## Ga2NP in P-4m2, O substituting for N, 1 in 8
DFT-PBE results
lattice constant a: 3.591 angstrom
c lattice constant: 4.999 angstrom
average bond length at the dopant site (4 nearest neighbors): 2.183 angstrom
volume change per atom: 0.792 %

## zinc-blende SnC in F-43m, N substituting for C, 6.25% N
DFT-r2SCAN results
lattice constant a: 5.054 angstrom
average bond length at the dopant site (4 nearest neighbors): 2.208 angstrom
volume change per atom: 0.153 %

## hexagonal Pd2Ge in P-62m
DFT-PBEsol results
lattice constant a: 6.673 angstrom
c lattice constant: 3.439 angstrom
density: 10.72 g/cm³
⟨d_NN⟩: 2.520 angstrom
minimum atomic pair distance r_min: 2.469 angstrom
measured: a = 6.673, c = 3.386 Å (Fe2P type), density 10.69 g/cm³ (Fe2P type, X-ray density)

## Mo3S5Se in #8, chlorine substitutional on sulfur (Cl_S) (site 3 of 5), 6.67% Cl doping
PBE+D3(BJ) results
lattice constant a: 12.27 angstrom
cell length b: 3.169 angstrom
c lattice constant: 9.520 angstrom
average bond length at the dopant site (3 nearest neighbors): 2.491 angstrom
volume change per atom: -0.059 %

## SeTe5Zn6 in #1
DFT-r2SCAN results
lattice constant a: 6.034 angstrom
cell length b: 7.393 angstrom
c lattice constant: 8.542 angstrom
density: 5.580 g/cm³
⟨d_NN⟩: 2.570 angstrom
average distance d_avg from Se to the 4 nearest atoms: 2.491 angstrom

## hexagonal close-packed Ag, zinc at a substitutional site (Zn_Ag), 1-in-36 replacement
DFT-PBEsol results
lattice constant a: 2.858 angstrom
c lattice constant: 4.699 angstrom
average bond length at the dopant site (12 nearest neighbors): 2.839 angstrom
volume change per atom: -0.492 %

## rock-salt NTi in #225, carbon substitutional on nitrogen (C_N), 1-in-16 replacement
DFT-PBEsol results
lattice constant a: 4.210 angstrom
average bond length at the dopant site (6 nearest neighbors): 2.090 angstrom
volume change per atom: 0.404 %

## 2H-AlAuO2
DFT-PBEsol results
lattice constant a: 2.898 angstrom
c lattice constant: 12.17 angstrom

## Cl2CrO2V, 2D slab
DFT-PBE results
lattice constant a: 3.266 angstrom
cell length b: 3.836 angstrom
⟨d_NN⟩: 2.104 angstrom
thickness t measured between outermost atomic centres: 5.154 angstrom
average distance d_avg from Cr to the 4 nearest atoms: 2.020 angstrom
average distance d_avg from V to the 4 nearest atoms: 2.028 angstrom

## cristobalite-type BO4P in #82
DFT-r2SCAN results
lattice constant a: 4.351 angstrom
c lattice constant: 6.659 angstrom
measured: a = 4.341, c = 6.637 Å (tetragonal, ordered low-cristobalite superstructure, powder X-ray diffraction)

## ordered Mg0.4Zn0.6O in #160, gallium substitutional on zinc (Ga_Zn) (site 2 of 3), 1-in-9 replacement
DFT-PBE results
lattice constant a: 3.279 angstrom
c lattice constant: 39.99 angstrom
average bond length at the dopant site (4 nearest neighbors): 1.920 angstrom
volume change per atom: 0.767 %

## Al2N4ScY in #166, oxygen substitutional on nitrogen (O_N) (next to 3 Al and 3 Y), 1-in-16 replacement
DFT-PBEsol results
lattice constant a: 3.095 angstrom
c lattice constant: 30.21 angstrom
average bond length at the dopant site (6 nearest neighbors): 2.263 angstrom
volume change per atom: -0.591 %

## Sb2Se3, 2D slab
DFT-PBEsol results
lattice constant a: 3.992 angstrom
⟨d_NN⟩: 2.815 angstrom
thickness t measured between outermost atomic centres: 6.838 angstrom
average distance d_avg from Sb to the 6 nearest atoms: 2.872 angstrom

## Cd2HgTe3 in #6, zinc substitutional on cadmium (Zn_Cd) (site 4 of 4), 1-in-8 replacement
DFT-r2SCAN results
lattice constant a: 7.989 angstrom
cell length b: 4.619 angstrom
c lattice constant: 11.30 angstrom
average bond length at the dopant site (4 nearest neighbors): 2.688 angstrom
volume change per atom: -1.705 %

## LaAu in Cmcm, K substituting for La, 1 in 12
DFT-r2SCAN results
lattice constant a: 4.033 angstrom
cell length b: 11.44 angstrom
c lattice constant: 4.828 angstrom
average bond length at the dopant site (7 nearest neighbors): 3.336 angstrom
volume change per atom: 0.716 %

## GaLi4Ni5 in #83
DFT-PBE results
lattice constant a: 6.199 angstrom
c lattice constant: 2.958 angstrom
density: 5.710 g/cm³
⟨d_NN⟩: 2.444 angstrom
minimum atomic pair distance r_min: 2.438 angstrom

## La2O3 in #12, at a (10-10) biaxial strain of -2.4%
DFT (LDA) results
lattice constant a: 6.915 angstrom
cell length b: 3.792 angstrom
c lattice constant: 5.805 angstrom

## AuSbTe2 in #160
PBE+D3(BJ) results
lattice constant a: 4.147 angstrom
c lattice constant: 21.38 angstrom

## ordered ZnSe0.5Te0.5 in #115, iodine substitutional on tellurium (I_Te), 1-in-8 replacement
DFT-PBE results
lattice constant a: 4.235 angstrom
c lattice constant: 5.992 angstrom
average bond length at the dopant site (4 nearest neighbors): 2.882 angstrom
volume change per atom: 2.121 %

## Co3NiSi8 in #221
DFT-PBEsol results
lattice constant a: 5.319 angstrom

## tetragonal O3RuSr in #140, nitrogen substitutional on oxygen (N_O) (6-fold site), 16.7% N doping
DFT-r2SCAN results
lattice constant a: 5.641 angstrom
c lattice constant: 7.627 angstrom
average bond length at the dopant site (2 nearest neighbors): 1.789 angstrom
volume change per atom: -0.422 %

## O3PbZr in #38
DFT-r2SCAN results
lattice constant a: 4.138 angstrom
cell length b: 5.895 angstrom
c lattice constant: 6.022 angstrom
density: 7.832 g/cm³
⟨d_NN⟩: 2.101 angstrom
average distance d_avg from Zr to the 6 nearest atoms: 2.110 angstrom
measured: a = 4.134, b = 5.89, c = 5.897 Å (diffraction, on the paper's own axes); O3PbZr (Pbam): density 8.3 g/cm³

## ordered Ge0.875Sn0.125 in #156, bismuth substitutional on tin (Bi_Sn), 1-in-4 replacement
DFT-PBEsol results
lattice constant a: 4.111 angstrom
c lattice constant: 13.44 angstrom
average bond length at the dopant site (4 nearest neighbors): 2.709 angstrom
volume change per atom: 1.268 %

## Al2PAs in Cm
DFT-PBE results
lattice constant a: 13.17 angstrom
cell length b: 3.971 angstrom
c lattice constant: 6.879 angstrom